r²SCAN predicts that a free-standing 2D crystal of ordered Ta0.5Nb0.5WS4 has a workfunction of 6.05 eV. LDA gives a free-standing 2D crystal of As2Se3 a CBM effective mass of 0.95 m₀. HSE gives an O substitutional on F in rhombohedral Mn2NF (space group R-3m, no. 166) (substitution level 1/7) (remark: not the ground state; doubtful: the cells may be in different spin or electronic states, so their differences needn't come from the stated change) a net spin magnetisation per cell of 51 μ_B and a largest atomic spin magnetic moment of 4.034 μ_B. r²SCAN predicts that Ca substituting for Y in YInGa2N4 (space group I-4) (1 in 4) has a lattice constant a of 4.891 Å, a lattice parameter c of 9.323 Å, a ⟨d⟩ from the doped site to its 4 NNs of 2.325 Å and a per-atom volume change ΔV/V0 of 0.213 %. GGA-PBEsol gives triclinic ordered In0.6Al0.4As0.8Sb0.2 (space group P1, no. 1) a computed E_gap of 0.28 eV. GGA-PBEsol predicts that ScCd3 (space group P63/mmc) has a lattice constant a of 6.277 Å and a lattice parameter c of 4.806 Å. As measured, it has a = 6.33, c = 4.853 Å (diffraction). PBE+D3(BJ) predicts that a Sb substitutional on Se (site 3 of 3) in trigonal ordered MoSe1.5Te0.5 (space group P3m1, no. 156) (biaxial ε∥ = -1.5% on (0001), doping level 1/12) has a ΔE_sub of 1.79 eV. GGA-PBEsol predicts that the (010) facet of orthorhombic HfMoSi (space group Pnma, no. 62) (6.9 Å thin film) has a workfunction of 4.01 eV. rev-vdW-DF2 predicts that monoclinic ordered Sn0.5Ge0.5BiSbTe4 (space group C2/m, no. 12) has an enthalpy of mixing ΔH_mix from the C2/m end members SnBiSbTe4 and GeBiSbTe4 of 1.371 meV/atom. RPBE predicts that monoclinic Rb4Pd3Ni3S8 (space group C2, no. 5) has a computed largest gap near EF of 0.970 eV and a computed HOMO-LUMO energy gap ΔEHL of 0.970 eV. LAK predicts that cubic Na2WO4 has a V/N of 13.3 Å^3/atom. As measured, Na2WO4 (Fd-3m) has a volume of 13.59 Å³/atom (298 K, diffraction). GGA-PBEsol gives a neutral Rh-on-Pt antisite in RhPt (space group R-3m) (32-atom cell) an average nearest-neighbor outward relaxation at the defect site of -0.018 Å and a maximum host-atom displacement of 0.019 Å. GGA-PBEsol gives tetragonal ordered InSb0.5As0.5 (space group P-4m2, no. 115) (remark: doubtful: the k-mesh, or the interpolation on it, may be too coarse) a G_Hill of 18.60 GPa, a polycrystalline Young's modulus (Hill) of 49.48 GPa, a Hill-averaged Poisson ratio of 0.330, a longitudinal sound velocity vl (polycrystalline) of 3.606 km s⁻¹, a polycrystalline transverse sound velocity of 1.816 km s⁻¹ and an elastic-constant Debye temperature TD of 192.2 K. HSE06@PBE predicts that cubic Li2O (space group Fm-3m, no. 225) has a computed largest gap near EF of 6.672 eV and a computed HOMO-LUMO energy gap ΔEHL of 6.672 eV. Measurements on it find a band gap of 8.0 eV (single crystal). GGA-PBEsol predicts that Ga2PN (space group C2/m) (remark: doubtful: it relaxed to a cell whose proportions differ from the given one's by over 8%) has a density of states within about 0.4 eV of the Fermi energy of 0.076 states/eV per atom and an enthalpy of mixing ΔH_mix from the R-3m end members GaP and GaN of -23.23 meV/atom. MACE-MPA-0 (machine-learned potential) predicts that tetragonal BaSrNbTiO6 (space group P4/nmm, no. 129) has a G_Hill of 88.74 GPa, a polycrystalline Young's modulus (Hill) of 225.5 GPa, a C11 of 282.4 GPa, a C12 of 116.3 GPa, a C13 of 96.96 GPa and a C33 of 290.0 GPa. GGA-PBEsol gives the (11-20) facet of α-LiGaO2 (8.7 Å thin film) an electron affinity of 3.37 eV. PBE+D3 gives a neutral S vacancy (next to 3 Tl) in trigonal TlGaSSe (space group P3m1, no. 156) (32-atom simulation cell) a computed largest gap near EF of 0.278 eV and a computed HOMO-LUMO energy gap ΔEHL of 0.278 eV. MACE-MPA-0 (machine-learned potential) predicts that the (0001) facet of Na3As-type Na3Sb (4.7 Å thin film) has an E_surf of 0.24 J m-2. GFN1-xTB (tight binding) gives TiMoS2Se2 (space group P3m1) (remark: doubtful: it relaxed to a cell whose proportions differ from the given one's by over 8%) a density of states within about 0.4 eV of the Fermi energy of 0.517 states/eV per atom. GGA-PBE predicts that a free-standing 2D crystal of ZrSe2 has an IP of 5.63 eV. r²SCAN gives a Br substitutional on Se in monoclinic Li3PSeS3 (space group Cm, no. 8) (substitution level 1/8) (remark: doubtful: it includes the strain energy of another functional's geometry) a ΔE_sub of -0.04 eV. r²SCAN gives the (11-20) facet of rhombohedral ordered Sn0.25Si0.25Ge0.5 (space group R3m, no. 160) (4.1 Å film with H-terminated surfaces) an IP of 5.12 eV. LDA predicts that a Pb substitutional on Hf (site 1 of 2) in orthorhombic ordered Hf0.75Zr0.25N (space group Imm2, no. 44) (x_Pb = 8.33%) has a lattice constant a of 3.137 Å, a unit-cell edge length b of 10.85 Å, a lattice parameter c of 5.429 Å, a ⟨d⟩ from the doped site to its 6 NNs of 2.437 Å and a per-atom volume change ΔV/V0 of 2.679 %.